Calculated properties

Crystal, Symmetry, Theory, Atomic volume [Å³/atom], experiment
hexagonal Ti5Ge3, P63/mcm, revPBE, 16.5, volume = 16.06 Å³/atom (diffraction)
CsCl-type CsI, Pm-3m, "PBEsol, at 300 K with vibrations, on the crystal relaxed again in that", 48.0, volume = 47.62 Å³/atom (diffraction)
W, Im-3m, AM05, 15.6, "volume = 15.85 Å³/atom (298 K, diffraction)"
B2 NiTi, -, revTPSS, 13.2, NiTi (P21/m): volume = 13.68 Å³/atom (diffraction)